TaCu2Al in P4mm, neutral Al-on-Ta antisite, 32-atom cell, from the pure elements by PBEsol -> formation energy E_f 0.06 eV
MoRh2Zn in P4/mmm, neutral Mo-on-Zn antisite, 32-atom cell by PBEsol -> average outward movement of the atoms coordinating the defect site -0.009 Å, maximum host-atom displacement 0.041 Å
La5RuSn2(0 1 0) surface in Pbam, orthorhombic, 18.7 Å film by HSE12s -> calculated VBM–CBM gap 0.00 eV
Sr3Ca2Al5Sn in P-6m2, hexagonal, cadmium-for-calcium substitution (Cd_Ca), 16.7% Cd by HSE06 -> near-Fermi-level density of states (DOS, window half-width ≈ 0.4 eV) 0.351 states/eV per atom
Ca2Pd6Ge3(10-10) surface in P-62m, hexagonal, 12.6 Å film by PBEsol -> surface energy γ 1.06 J/m2
Cu2ZnSiO4 in C2/m, S substituting for O (4-fold site), 1 in 16 by r2SCAN -> lattice constant a 11.52 Å, b 2.836 Å, c-axis length 5.309 Å, avg. dopant–NN distance (4 neighbors) 2.171 Å, change in average atomic volume 4.075 %
Ti5Mn4Cu in P4/mmm, tetragonal by r2SCAN (remark: doubtful) -> total magnetic moment per atom 0.28 μ_B/atom
Y2NiZn7 in P-4m2, tetragonal, neutral nickel antisite on the zinc site (Ni_Zn) (site 1 of 5), 30-atom cell, from the pure elements by PBEsol -> formation energy E_f 0.05 eV
CdZn5SSe5 in P3m1, trigonal, indium-for-zinc substitution (In_Zn) (site 1 of 5), 1 in 15 by HSE06 -> calculated largest E_g near the Fermi energy 1.598 eV, calculated gap between the highest occupied and lowest unoccupied levels 0.000 eV
Sb4SSeTe4, neutral antimony vacancy (V_Sb) (site 4 of 4) in a sheet, 20-atom cell, from the pure elements by PET-OMat-S (machine-learned potential) -> formation energy E_f 1.21 eV
Hf5TiNi4Zn2 in I4/mmm, tetragonal by r2SCAN (remark: doubtful: the cell and its end members may not have kept one structure) -> mixing energy relative to Ti3Ni2Zn and Hf3Ni2Zn in the P4/mmm structure 13.83 meV atom⁻¹
delafossite CuGaO2, mercury-for-gallium substitution (Hg_Ga), 25% Hg by TM (remark: doubtful: the moment doesn't fit the electron count, so bands are partly filled on this k-mesh) -> calculated largest E_g near the Fermi energy 0.453 eV, calculated gap between the highest occupied and lowest unoccupied levels 0.000 eV [experiment: undoped CuGaO2 (R-3m): band gap 2.55 eV (powder, optical absorption)]